Computed values

r²SCAN0 run on orthorhombic ordered Ge₀.₇₅Si₀.₂₅O₂ [#65] finished: calculated least direct gap = 6.15 eV, density = 5.96 g/cm³, energy above competing phases = 49 meV/atom
HSE06 run on monoclinic Ga₃(SeO₄)₂F₅ [#15] finished: calculated least direct gap = 5.40 eV, density = 4.18 g/cm³, energy above competing phases = 9 meV/atom
HSE06 run on beta′-MoO₃ finished: calculated least direct gap = 2.83 eV; vs expt.: MoO3 (orthorhombic alpha-MoO3, Pnma): smallest direct gap = 3.2 eV (nanostructure, diffuse reflectance spectroscopy)
HSE06 run on CuPt-ordered Ga₀.₅Al₀.₅As [#160] finished: calculated least direct gap = 1.69 eV, density = 4.46 g/cm³, energy above competing phases = 3 meV/atom
HSE06 run on Al2V2S5 [R3m] finished: calculated least direct gap = 1.84 eV
HSE06 run on BaGa2SnO6 [C2/m] finished: calculated least direct gap = 5.03 eV, density = 5.48 g/cm³, energy above competing phases = 61 meV/atom
HSE06 run on NiGa2S4 [P-3m1] finished: calculated least direct gap = 2.09 eV; vs expt.: smallest direct gap = 1.71 eV (0 K, direct absorption edge against temperature)
HSE06 run on orthorhombic Cs₄Cu₂BiP [#38] finished: calculated least direct gap = 1.58 eV, calculated band gap with spin-orbit coupling = 1.47 eV
HSE06 run on Ag7Cd3Ga9Te20 [R3] finished: calculated least direct gap = 1.59 eV
HSE06 run on CaHf(BO3)2 [R-3] finished: calculated least direct gap = 6.99 eV
HSE06 run on cubic Li₂Ba₂(SO₄)₃ [#198] finished: calculated least direct gap = 7.59 eV, calculated band gap with spin-orbit coupling = 7.59 eV, density = 3.84 g/cm³, energy above competing phases = 94 meV/atom
HSE06 run on rhombohedral V₂Mo₂O₁₁ [#166] finished: calculated least direct gap = 1.76 eV
HSE06 run on calcite-type FeBO₃ finished: calculated least direct gap = 3.67 eV, density = 4.25 g/cm³, energy above competing phases = 2 meV/atom; vs expt.: density = 4.28 g/cm³ (trigonal, 298 K, X-ray density)
HSE06 run on hexagonal GaSiAsSe [#187] finished: calculated least direct gap = 2.18 eV
HSE06 run on hexagonal MoSe₂ [#186] finished: calculated least direct gap = 1.85 eV, calculated band gap with spin-orbit coupling = 1.38 eV; vs expt.: MoSe2 (2H, P63/mmc): smallest direct gap = 1.6 eV, band gap = 1.08 eV (300 K, photocurrent spectroscopy)
r²SCANh run on cubic Ag₃Sn₂Ge₃P₆ [#217] finished: calculated least direct gap = 0.67 eV, density = 5.48 g/cm³, energy above competing phases = -11 meV/atom